Computed values

GGA-PBEsol predicts that a sheet of NbTe2 has a DOS near E_F (about ±0.2 eV) of 0.732 states/eV per atom and an average in-plane Young's modulus of the sheet of 60.77 N/m. WC predicts that PbHgSSe in P4/mmm, tetragonal has a DOS near E_F (about ±0.2 eV) of 0.268 states/eV per atom and an average band velocity magnitude at E_F of 6.385 10⁵ m/s. GGA-PBEsol gives Tl₂Ge₂Br₃I₃ in Cm, monoclinic an average distance from the Tl site to its 12 nearest neighbors of 4.006 Å. PET-OMat-S (machine-learned potential) gives lithiophilite (lithium manganese(II) phosphate) (biaxially strained by -1.2% in the (001) plane) an energy difference ΔE with respect to the unstrained lattice of 1.793 meV atom⁻¹ and a mean biaxial stress (tension positive) of -2.171 GPa. GGA-PBE gives stannite-type copper zinc tin selenide (biaxially strained by +1.2% in the (001) plane) a cell volume per atom of 24 Å³ per atom. In the lab, unstrained Cu2ZnSnSe4 (I-42m) shows a volume of 22.93 Å³/atom (diffraction). r²SCAN predicts that dicopper sulfide in Pn3̄m, cubic has an elastic stiffness constant C44 of 1.83 GPa, a Poisson's ratio (Hill) of 0.487 and a speed of sound (longitudinal, polycrystalline) of 4.067 km/s. GGA-PBEsol gives LaVTaO6 in P312 a net magnetization of 0.1 μB/atom. HSE gives Rb2Pd3Se4 in Fddd a calculated minimum direct band gap of 2.018 eV. r²SCAN predicts that MnCo₂B₂O₆ in Pnnm, orthorhombic has a maximum atom-resolved spin moment of 4.530 μ_B. PET-OMat-S (machine-learned potential) predicts that the lead germanide PbGe in F4̄3m, cubic (4 GPa) has an isotropic shear modulus μ (Hill approximation) of 21.73 GPa, a polycrystalline Young's modulus (Hill) of 57.37 GPa, an elastic stiffness constant C11 of 70.17 GPa, an elastic stiffness constant C12 of 44.58 GPa and an elastic stiffness constant C44 of 30.98 GPa. GGA-PBE predicts that InGa₄AsSb₄ in R3m, rhombohedral (biaxially strained by -0.5% in the (112̄0) plane) has a cell length a of 4.379 Å, a c of 53.64 Å, a density of 5.324 g/cm^3, an average nearest-neighbor distance of 2.645 Å, a d_min(Ga–first shell) of 2.491 Å and a d_max from Ga to its first coordination shell of 2.688 Å. HSEsol gives a sheet of TiSe2 (on the lattice of TiS2) an ionisation energy of 6.1 eV.